Computed values

When La2NiZn (Fm-3m) is calculated with GGA-PBEsol, the Debye temperature from elastic constants is 173.2 K.

When Y₆InBiCO (F4̄3m) is calculated with r²SCAN, the ρ is 6.461 g/cm³, the mean distance to the closest neighbouring atom is 2.612 Å, the cell parameter a is 9.691 Å, the mean separation ⟨d⟩ between oxygen and its 6 closest neighbors is 2.441 Å and the mean separation ⟨d⟩ between carbon and its 6 closest neighbors is 2.404 Å.

When C15 HfNi2 (Fd-3m) is calculated with r²SCAN (remark: doubtful: two programs disagree under PBEsol), the direction-averaged ρλ is 15.46 10⁻¹⁶ Ω m².

We ran LDA on CaF2-type NiSi₂ and found that its softest optical mode frequency at q = 0 (negative if unstable) is 314.4 cm^-1.

We ran optB88-vdW on cadmium zinc selenide (Cd₅ZnSe₆) (P3m1) and found that its calculated band gap is 0.61 eV.

When MnInAl2 (I4/mmm) is calculated with GGA-PBEsol, the longitudinal wave velocity of the polycrystalline aggregate is 5.093 km s⁻¹, the polycrystalline transverse sound velocity is 2.552 km s⁻¹ and the Debye temperature from elastic constants is 341.0 K.

We ran r²SCAN on rubidium lithium thorium oxide (Rb₂Li₂ThO₄) (C2/m) (under biaxial strain of +2.25% in the (010) plane) and found that its longest center-to-vertex distance in the O coordination polyhedron is 2.331 Å and its strain along the (010) plane normal is -0.589 %.

When L10 MnNi (P4/mmm) is calculated with LDA, the volume is 11.3 A^3/atom. When it is measured, the volume is 11.89 Å³/atom (diffraction).

When silver magnesium indium oxide (AgMg₂InO₄) (I4̄2m) is calculated with SCAN+rVV10 (remark: doubtful), the mh* (harmonic average over directions) is 2.254 m0.

When GaAlBP₃ (P3m1) (pressure: 4 GPa) is calculated with r²SCAN, the softest optical mode frequency at q = 0 (negative if unstable) is 82.01 cm^-1, the mean κ_lat (T = 300 K) is 36.13 W/(m K), the lattice contribution to the thermal conductivity normal to the c axis at 300 K is 39.76 W/(m K), the lattice contribution to the c-axis thermal conductivity at 300 K is 28.86 W/(m K) and the directionally averaged lattice thermal conductivity at 300 K without isotope scattering is 37.38 W/(m K).

When NbOsSb (F-43m) is calculated with LDA, the volume is 19.2 A^3/atom.

We ran HSE on PdIn₂ intermetallic (R3̄m) and found that its volume is 20.9 A^3/atom.

When NiAu₂Zn intermetallic (I4̄m2) is calculated with MACE-MPA-0 (machine-learned potential), the formation energy from the elements is -0.09 eV atom⁻¹.

We ran PET-OMAD-S (machine-learned potential) on rubidium lithium calcium telluride (RbLiCaTe₂) (I4̄m2) and found that its Hill shear modulus is 5.32 GPa, its Young's modulus E in the Hill approximation is 14.21 GPa, its c11 is 29.27 GPa, its c12 is 8.99 GPa, its c13 is 7.27 GPa and its c33 is 24.23 GPa.

When ordered HgS₀.₈Te₀.₂ (R3m) is calculated with Stillinger-Weber (force field) (remark: without LO-TO splitting), the highest-frequency Γ mode without LO–TO splitting is 344 cm^-1.

We ran LDA on GeO (P4/nmm) and found that its max. Γ phonon freq. (computed cell) is 564.5 cm^-1.

We ran PET-MAD-S 1.6 (machine-learned potential) on barium silicide (BaSi₂) (I4₁/amd) and found that its volume is 25.9 A^3/atom. Experimentally, BaSi2 (P-3m1) has a volume of 25.20 Å³/atom (diffraction).

When LaAuGa6 (P4/mmm) (at 5 GPa) is calculated with r²SCAN, the near-Fermi-level density of states (DOS, window half-width ≈ 0.2 eV) is 0.240 states/eV per atom.

We ran r2SCAN+D3(BJ)-ATM on lithium zinc aluminum oxide (LiZn₂AlO₄) (I4̄2m) and found that its average ε∞ is 3.309, its directionally averaged long-wavelength refractive index is 1.819 and its birefringence (ne − no) is -0.001.

When YScPdZn intermetallic (Amm2) is calculated with r²SCAN, the volume is 20.9 A^3/atom.

We ran GGA-PBEsol on NaScOsH6 (F-43m) and found that its c44 is 49.29 GPa, its ν_VRH is 0.235, its longitudinal wave velocity of the polycrystalline aggregate is 5.067 km s⁻¹, its polycrystalline transverse sound velocity is 2.982 km s⁻¹ and its Debye temperature from elastic constants is 483.4 K.

When tin mercury beryllium telluride (SnHgBe₂Te₄) (P3m1) is calculated with r²SCAN, the formation energy from the elements is -0.19 eV atom⁻¹.

We ran GGA-PBEsol on lanthanum zinc silicide (LaZnSi) (P6̄m2) and found that its volume is 21.8 A^3/atom.

We ran SCAN on InAl₂P₂Sb (I4̄m2) and found that its volume is 24.8 A^3/atom.